{"compound": "Na1 P2 S6 V1", "space_group": "P2/c, #13", "method": "r2SCAN", "volume [Å³ per atom]": 24.1}
{"compound": "rhombohedral CsPbF3", "method": "HSE06+D3", "volume [Å³ per atom]": 21.8, "expt.": "volume 21.84 Å³/atom (diffraction)"}
{"compound": "In1 O4 V1", "space_group": "I-4, #82", "method": "r2SCAN", "volume [Å³ per atom]": 22.8, "expt.": "In1 O4 V1 (Cmcm): volume 13.53 Å³/atom (diffraction)"}
{"compound": "Mg1 O4 Tl1 V1", "space_group": "P31c, #159", "method": "r2SCAN", "volume [Å³ per atom]": 17.3}
{"compound": "O7 Pb2 Sr3", "space_group": "Cmc21, #36", "method": "r2SCAN", "volume [Å³ per atom]": 15.6}
{"compound": "Hf3 Ni2 Ti1", "space_group": "Fd-3m, #227", "method": "r2SCAN", "volume [Å³ per atom]": 17.0}
{"compound": "B3 Gd1 Ir6", "space_group": "P-6, #174", "method": "r2SCAN", "volume [Å³ per atom]": 13.4}
{"compound": "LiCaAs", "space_group": "P63/mmc", "method": "r2SCAN", "volume [Å³ per atom]": 20.7}
{"compound": "Y2Fe9Al8", "space_group": "R-3m", "method": "r2SCAN", "volume [Å³ per atom]": 14.8}
{"compound": "Cu1 Na2 Se4 Ta1", "space_group": "Pma2, #28", "method": "HSE06", "volume [Å³ per atom]": 36.3}
{"compound": "F6 K2 Pd1", "space_group": "P-3m1, #164", "method": "r2SCANh", "volume [Å³ per atom]": 14.4, "expt.": "volume 14.68 Å³/atom (diffraction)"}
{"compound": "F1 O3 V2", "space_group": "P21, #4", "method": "r2SCAN+U", "volume [Å³ per atom]": 10.3}
{"compound": "Ga1 O4 Ta1", "space_group": "P21, #4", "method": "HSEsol", "volume [Å³ per atom]": 10.0}
{"compound": "Ir1 P1 Sb1", "space_group": "Pc, #7", "method": "r2SCAN", "volume [Å³ per atom]": 18.6}
{"compound": "Ge1 S1", "space_group": "R3m, #160", "method": "r2SCAN+rVV10", "volume [Å³ per atom]": 20.6, "expt.": "Ge1 S1 (Pnma): volume 20.54 Å³/atom (diffraction)"}
{"compound": "L10 NbIr", "method": "PBE", "volume [Å³ per atom]": 16.1, "expt.": "volume 15.66 Å³/atom (diffraction)"}